First-principles data

r2SCAN+D3(BJ)-ATM predicts that B2AsP (space group P-4m2) (1 + 1 superlattice) has a static dielectric constant κ of 9.1.

r2SCAN+D4 gives SiSe2 (space group C2221) (remark: without LO-TO splitting) an ω_max(Γ) of 463 cm⁻¹. Measurements on SiSe2 (bulk chain structure of edge-sharing tetrahedra, Ibam) find a highest zone-centre phonon of 515 cm⁻¹ (Raman).

DFT (PBEsol) predicts that PdCoO2 delafossite (ε_[0001] = +1.5%, uniaxial) has a density of states N(E) averaged over approximately EF ± 0.2 eV of 0.182 states/eV per atom, a Fermi-surface average of vF of 4.757 10⁵ m/s, an unscreened plasma energy averaged over polarisation directions of 3.467 eV, an ωp (basal plane) of 4.235 eV, an orientation-averaged ρλ product of 22.58 10⁻¹⁶ Ω m² and a product of resistivity and electron mean free path in the ab plane of 15.16 10⁻¹⁶ Ω m². In experiments on unstrained PdCoO2 (R-3m), the plasma energy is 0.285 eV (single crystal, along c, 295 K, polarized reflectance) and the plasma energy is 4.09 eV (single crystal, in the basal plane, Drude fit to the optical conductivity).

DFT (PBEsol) predicts that FeCo2Sn4 (space group I4/mmm) has a K0 of 114 GPa.

DFT (r2SCAN) gives AgPSe (space group Pnma) a volume of 22.7 Å^3/atom.

GFN1-xTB (tight binding) gives Ge4PbC3 (space group P3m1) (remark: without LO-TO splitting) an ω_max(Γ) of 867 cm⁻¹.

DFT (r2SCAN) predicts that beryllium cadmium selenide (BeCdSe2) (space group P-4m2) has a calculated band gap of 2.04 eV.

DFT (PBEsol) gives ZrMo2O8 (zirconium molybdate) (space group C2/c) (ε_[010] = -1.6%, uniaxial) a static dielectric constant κ of 14.0.

PET-OMat-S (machine-learned potential) gives RhCoPd2As2 (space group P-4m2) a c44 of 11.82 GPa, a νH of 0.419, an aggregate compressional wave velocity VP of 4.456 km s⁻¹, a polycrystalline transverse sound velocity of 1.661 km s⁻¹ and an elastic-constant Debye temperature TD of 227.6 K.

DFT (r2SCAN) predicts that intermetallic Hf2Ir (space group I4/mmm) (remark: without LO-TO splitting) has an ω_max(Γ) of 181 cm⁻¹.

DFT (PBEsol) predicts that intermetallic Ti3MoRu4 (space group Pmmm) has a calculated band gap of 0.00 eV.

DFT (LDA) gives silver bismuth sulfide (AgBi3S6) (space group P-1) a lowest zone-center optical phonon frequency (negative if imaginary) of 28.29 cm⁻¹.

DFT (PBEsol) predicts that potassium zinc oxide (K2ZnO2) (space group I4/mmm) has a static dielectric constant κ of 6.5.

DFT (r2SCAN) gives barium zinc silicide (BaZn3Si) (space group I4mm) a unit-cell edge length a of 4.396 Å and a c-axis length of 10.87 Å.

OFR2 gives intermetallic Be5Co (space group F-43m) an E_f of -0.17 eV atom⁻¹.

DFT (r2SCAN) gives α-silver gallium oxide (ε_[1-100] = +3%, uniaxial) a volume of 12.2 Å^3/atom. As measured, unstrained AgGaO2 (Pna21) has a volume of 13.59 Å³/atom (293 K, diffraction).